First-principles data

PBEsol run on HfOS (hafnium oxysulfide) (P213) finished: hole mass (harmonic mean over directions) = 0.583 m_e, shear modulus (Hill average) = 61.75 GPa, Young's modulus (Hill average) = 163.4 GPa, elastic constant C11 = 232.5 GPa, elastic constant C12 = 115.1 GPa
PBE run on K2NiF4-type barium orthoplumbate finished: lattice constant a = 4.377 Å, lattice constant c = 13.38 Å, density = 7.070 g/cm³, mean distance to the nearest neighbour = 2.297 Å; vs experiment: a = 4.296, c = 13.229 Å (diffraction), density = 7.34 g/cm³ (tetragonal)
rigid-ion Morse (force field) run on Mg2SnGeO6 (R3), sheared by +1.5% between the [0001] and [11-20] axes finished: energy relative to the unstrained cell = 0.431 meV/atom, shear stress = 0.860 GPa
MS2 run on HfTiNbN3 (P-3m1), P-3m1 ordering, 33% unlike pairs (remark: doubtful: it includes the strain energy of another functional's geometry) finished: energy relative to the P3m1 order = -0.447 meV/atom
LDA run on Mg3ZnTe4 (P-4m2) finished: volume = 31.1 Å³/atom
TPSS run on KYSn2O6 (P4/mmm) finished: mean electron effective mass = 0.23 m_e
r2SCAN run on CuCo2Te4 (Fd-3m) (remark: doubtful: it includes the strain energy of another functional's geometry) finished: formation energy = -0.19 eV/atom
Stillinger-Weber (force field) run on CdHgZnTe3 (Imm2) finished: bulk modulus = 46 GPa
r2SCAN+D4 run on hexagonal La2O3 (P-3m1), -0.75% biaxial strain in the (10-10) plane (remark: doubtful) finished: hole mass (harmonic mean over directions) = 1.540 m_e
r2SCAN run on Re2AgGa (P4/mmm), at 4 GPa finished: density of states within about 0.2 eV of the Fermi level = 0.822 states/eV per atom, mean Fermi velocity = 4.601 10⁵ m/s
r2SCAN+rVV10 run on WMo3S7Se (P3m1), under biaxial strain of +2% in the (0001) plane finished: computed band gap = 0.20 eV
r2SCAN run on HfZrWC (P-6m2) finished: lattice constant a = 3.126 Å, lattice constant c = 15.47 Å, density = 11.81 g/cm³, mean distance to the nearest neighbour = 2.412 Å, shortest distance from Zr to its first shell of neighbours = 3.090 Å, longest distance from Zr to its first shell of neighbours = 3.268 Å
PBE run on Pt2GeSi (Pmc21), under biaxial strain of -2% in the (001) plane finished: energy relative to the unstrained cell = 9.090 meV/atom, mean in-plane stress, positive in tension = -4.484 GPa
MACE-MPA-0 (machine-learned potential) run on MgSnO3 (magnesium metastannate) (Pnma) finished: formation energy = -2.17 eV/atom
PET-OMat-S (machine-learned potential) run on SnCd3Se3Te (Pmmm) (remark: doubtful: it includes the strain energy of another functional's geometry) finished: formation energy = -0.39 eV/atom
HSE06@PBE run on In2GeSiO7 (Cm), sheared by +2.25% between the [001] and [010] axes finished: computed band gap = 4.27 eV
PBEsol run on Mn2CoNiP2 (Pmn21) finished: density of states within about 0.4 eV of the Fermi level = 0.599 states/eV per atom, spin polarisation near the Fermi level = -46.75 %, largest spin moment on one atom = 2.379 μB
RPBE run on HfB2 (P6/mmm), on the lattice of NbB2 finished: density of states within about 0.2 eV of the Fermi level = 0.093 states/eV per atom
SCAN run on HfTi3Si4 (Pm), under biaxial strain of +1.5% in the (001) plane finished: density of states within about 0.2 eV of the Fermi level = 0.277 states/eV per atom
HSE06 run on ScPb2SbO6 (P4/mmm), uniaxially strained by -3% along [110] finished: computed smallest direct gap = 3.179 eV
PET-OMAD-S (machine-learned potential) run on InGaN2 (P3m1), uniaxially strained by +0.5% along [0001] finished: energy relative to the unstrained cell = 0.265 meV/atom, uniaxial stress, positive in tension = 1.278 GPa
SevenNet-l3i5 (machine-learned potential) run on GeSi11 (P3m1) finished: bulk modulus = 90 GPa
PBE run on Zr2Se3S, two-dimensional structure, both in-plane lattice constants changed by +3% (remark: doubtful) finished: ionization energy = 5.92 eV
r2SCAN run on Lu2Ni12P7 (P-6), +4.5% biaxial strain in the (0001) plane finished: computed band gap = 0.00 eV